Simulation summary

Calculations on YTlS2 [R-3m] with PET-OMAD-S (machine-learned potential) yield a C44 of 28.25 GPa, a Poisson's ratio (Voigt–Reuss–Hill average) of 0.267, a longitudinal wave speed cL in a polycrystal of 3.830 km/s, a polycrystalline shear wave velocity of 2.160 km/s and a Debye temperature derived from elastic moduli of 244.6 K. Calculations on B2 MgTl [Pm-3m] with PBEsol yield a C44 of 9.69 GPa, a Poisson's ratio (Voigt–Reuss–Hill average) of 0.428, a longitudinal wave speed cL in a polycrystal of 2.441 km/s, a polycrystalline shear wave velocity of 0.868 km/s and a Debye temperature derived from elastic moduli of 102.2 K. Calculations on tetragonal TiCuAl2 [P4/mmm] with EAM (force field) (remark: doubtful: it relaxed to a cell whose proportions differ from the given one's by over 8%) yield a C44 of 47.17 GPa, a Poisson's ratio (Voigt–Reuss–Hill average) of 0.303, a longitudinal wave speed cL in a polycrystal of 5.382 km/s, a polycrystalline shear wave velocity of 2.863 km/s and a Debye temperature derived from elastic moduli of 379.4 K. With PET-OMAD-S (machine-learned potential), we obtain for rhombohedral RbLuS2 [R-3m] a C44 of 27.48 GPa, a Poisson's ratio (Voigt–Reuss–Hill average) of 0.270, a longitudinal wave speed cL in a polycrystal of 3.697 km/s, a polycrystalline shear wave velocity of 2.075 km/s and a Debye temperature derived from elastic moduli of 233.8 K. Calculations on cubic AgAl3 [Pm-3m] with PBEsol yield a C44 of 14.37 GPa, a Poisson's ratio (Voigt–Reuss–Hill average) of 0.382, a longitudinal wave speed cL in a polycrystal of 5.066 km/s, a polycrystalline shear wave velocity of 2.211 km/s and a Debye temperature derived from elastic moduli of 292.5 K. Calculations on ZnGeN2 [R-3m] with PET-MAD-S 1.6+D3(BJ) (machine-learned potential) yield a C44 of 68.25 GPa, a Poisson's ratio (Voigt–Reuss–Hill average) of 0.288, a longitudinal wave speed cL in a polycrystal of 7.129 km/s, a polycrystalline shear wave velocity of 3.888 km/s and a Debye temperature derived from elastic moduli of 612.4 K. With PBEsol, we obtain for ZnTe [F-43m] (at 2 GPa) a C44 of 32.95 GPa, a Poisson's ratio (Voigt–Reuss–Hill average) of 0.323, a longitudinal wave speed cL in a polycrystal of 3.955 km/s, a polycrystalline shear wave velocity of 2.021 km/s and a Debye temperature derived from elastic moduli of 224.9 K. In the lab, ZnTe (F-43m) at ambient pressure shows a C44 of 31.2 GPa (300 K), a Poisson's ratio of 0.3 and a longitudinal speed of sound of 3.8 km/s (298 K). In the lab, ZnTe (cubic, F-43m) at ambient pressure shows a Debye temperature of 225 K (single crystal). With SevenNet-l3i5 (machine-learned potential), we obtain for TiNbAlC [P-6m2] a C44 of 70.43 GPa, a Poisson's ratio (Voigt–Reuss–Hill average) of 0.302, a longitudinal wave speed cL in a polycrystal of 6.835 km/s, a polycrystalline shear wave velocity of 3.639 km/s and a Debye temperature derived from elastic moduli of 498.0 K. With PET-OMAD-S (machine-learned potential), we obtain for tetragonal HfRuNiSi2 [I-4m2] a C44 of 89.82 GPa, a Poisson's ratio (Voigt–Reuss–Hill average) of 0.303, a longitudinal wave speed cL in a polycrystal of 5.727 km/s, a polycrystalline shear wave velocity of 3.043 km/s and a Debye temperature derived from elastic moduli of 418.6 K. Calculations on NbRuPtIr [P4mm] with PET-MAD-S 1.6 (machine-learned potential) yield a C44 of 66.69 GPa, a Poisson's ratio (Voigt–Reuss–Hill average) of 0.339, a longitudinal wave speed cL in a polycrystal of 4.725 km/s, a polycrystalline shear wave velocity of 2.331 km/s and a Debye temperature derived from elastic moduli of 314.3 K. Calculations on tetragonal Al2GaP2As [I-4m2] with PET-OMAD-S (machine-learned potential) yield a C44 of 52.49 GPa, a Poisson's ratio (Voigt–Reuss–Hill average) of 0.274, an empirical Vickers hardness estimate of 6.125 GPa, a longitudinal wave speed cL in a polycrystal of 6.178 km/s, a polycrystalline shear wave velocity of 3.447 km/s and a Debye temperature derived from elastic moduli of 413.4 K. With PBEsol, we obtain for tetragonal Si2GeSn [P-4m2] (under biaxial strain of -1% in the (001) plane) a C44 of 55.88 GPa, a strain energy per atom of 1.880 meV atom⁻¹, a half-trace of the in-plane stress tensor (compression negative) of -1.269 GPa, a Poisson's ratio (Voigt–Reuss–Hill average) of 0.241, a longitudinal wave speed cL in a polycrystal of 5.583 km/s and a polycrystalline shear wave velocity of 3.262 km/s. With PET-OMAD-S (machine-learned potential), we obtain for KLaS2 [R-3m] a C44 of 19.89 GPa, a Poisson's ratio (Voigt–Reuss–Hill average) of 0.275, a longitudinal wave speed cL in a polycrystal of 4.188 km/s, a polycrystalline shear wave velocity of 2.333 km/s and a Debye temperature derived from elastic moduli of 254.0 K. Calculations on tetragonal ZrSnS4 [I-4] with PET-OMAD-S (machine-learned potential) yield a C44 of 9.73 GPa, a Poisson's ratio (Voigt–Reuss–Hill average) of 0.265, a longitudinal wave speed cL in a polycrystal of 2.422 km/s, a polycrystalline shear wave velocity of 1.369 km/s and a Debye temperature derived from elastic moduli of 148.8 K. Calculations on wurtzite zinc(II) sulfide with PET-OMAD-S (machine-learned potential) yield a C44 of 29.50 GPa, a Poisson's ratio (Voigt–Reuss–Hill average) of 0.299, a longitudinal wave speed cL in a polycrystal of 5.387 km/s, a polycrystalline shear wave velocity of 2.886 km/s and a Debye temperature derived from elastic moduli of 358.2 K. When it is measured, the C44 is 29 GPa (single crystal, ultrasonic) and the Poisson's ratio is 0.31 (single crystal). When ZnS (F-43m) is measured, the transverse speed of sound is 2.776 km/s (295 K, Voigt-Reuss-Hill average of measured elastic constants). When ZnS (phase not stated) is measured, the Debye temperature is 336 K (from elastic constants extrapolated to 0 K). When ZnS (sphalerite, F-43m) is measured, the longitudinal speed of sound is 5.38 km/s (isotropic polycrystal average). Calculations on NaCl-type potassium bromide with PBEsol yield a C44 of 5.00 GPa, a Poisson's ratio (Voigt–Reuss–Hill average) of 0.276, a longitudinal wave speed cL in a polycrystal of 3.070 km/s, a polycrystalline shear wave velocity of 1.707 km/s and a Debye temperature derived from elastic moduli of 172.6 K. As measured, it has a C44 of 5 GPa (NaCl type, single crystal), a Poisson's ratio of 0.283 (NaCl structure, polycrystal, 298 K, Voigt-Reuss-Hill average of single-crystal constants, from single-crystal elastic constants), a longitudinal speed of sound of 3.08 km/s (at 298 K), a transverse speed of sound of 1.695 km/s (isotropic speed) and a Debye temperature of 171 K (calorimetric).